{"formula": "ordered Cd0.75Zn0.25S0.25Te0.75", "sg": "R3m, no. 160", "xc": "PBEsol", "cell volume per atom [Å^3/atom]": 30.1}
{"formula": "ordered Ta0.5Nb0.5", "sg": "Pmm2, no. 25", "xc": "HSE06", "remark": "doubtful: it includes the strain energy of another functional's geometry", "energy relative to the ordered Fd-3m structure [meV per atom]": -2.904}
{"formula": "Cu5 In1", "sg": "P-3m1, no. 164", "xc": "r2SCAN", "cell volume per atom [Å^3/atom]": 13.6}
{"formula": "Al2 Bi3 O9 Ru1", "sg": "P-3m1, no. 164", "xc": "SevenNet-l3i5 (machine-learned potential)", "cell volume per atom [Å^3/atom]": 11.4}
{"formula": "ordered Ga0.5Al0.5P", "sg": "P3m1, no. 156", "case": "under biaxial strain of +2% in the (0001) plane", "xc": "GLLB-SC", "hole effective mass mh* harmonically averaged over directions [m_e]": 0.331}
{"formula": "Cu3 Ta2 Ti2", "sg": "P3m1, no. 156", "xc": "r2SCAN+SOC", "density of states within about 0.2 eV of the Fermi energy [states/eV per atom]": 1.026}
{"formula": "rock-salt InP", "sg": "Fm-3m", "case": "+1.6% uniaxial strain along [110]", "xc": "HSE06", "cell volume per atom [Å^3/atom]": 20.7, "observed": "unstrained InP (F-43m): volume 25.41 Å³/atom (diffraction)"}
{"formula": "LuRu2GeSi", "sg": "I4mm", "xc": "r2SCAN", "cell volume per atom [Å^3/atom]": 16.7}
{"formula": "B1 Cl5 Ge1 H3 P1 Si1", "sg": "P21/m, no. 11", "case": "at 1 GPa", "xc": "HSE06+D3(BJ)", "calculated VBM–CBM gap [eV]": 3.78}
{"formula": "Ag2O", "sg": "Imma", "xc": "r2SCAN", "strong-absorption edge at α = 10 × 10⁴ cm⁻¹ [eV]": 1.529, "reflectance R at λ = 589 nm [%]": 28.68, "index of refraction at 589 nm": 3.017, "extinction coefficient κ (λ = 589 nm)": 0.885, "index of refraction at 193 nm": 1.458, "extinction coefficient κ (λ = 193 nm)": 1.210, "observed": "Ag2O (Pn-3m): refractive index 2.7"}
{"formula": "C8H20AuF6N4P", "sg": "C2/m, no. 12", "case": "at 1 GPa", "xc": "rVV10", "remark": "doubtful", "hole effective mass mh* harmonically averaged over directions [m_e]": 3.139}
{"formula": "Cu2 S2 Se1 Si1", "sg": "Imm2, no. 44", "xc": "PET-OMAD-S (machine-learned potential)", "E_f [eV atom⁻¹]": -0.43}
{"formula": "ZrCoGe2", "sg": "P4/nmm", "xc": "SCAN", "density of states within about 0.2 eV of the Fermi energy [states/eV per atom]": 0.442}
{"formula": "BaCuTe2", "sg": "P4/nmm", "case": "+1% biaxial strain in the (001) plane", "xc": "MS2", "density of states within about 0.2 eV of the Fermi energy [states/eV per atom]": 0.257}
{"formula": "C10H10Cl2HgN6O2", "sg": "P-1, no. 2", "case": "at 3 GPa", "xc": "HSE06+D3(BJ)", "calculated VBM–CBM gap [eV]": 3.25}
{"formula": "S1 Se1 U1", "sg": "Pnma, no. 62", "case": "+1.5% uniaxial deformation along [100]", "xc": "MVS", "remark": "doubtful: the cells may be in different spin or electronic states, so their differences needn't come from the stated change", "net spin moment [μ_B/atom]": 0.67, "observed": "unstrained S1 Se1 U1 (Pnma): saturation moment per atom 0.5 μB (magnetisation)"}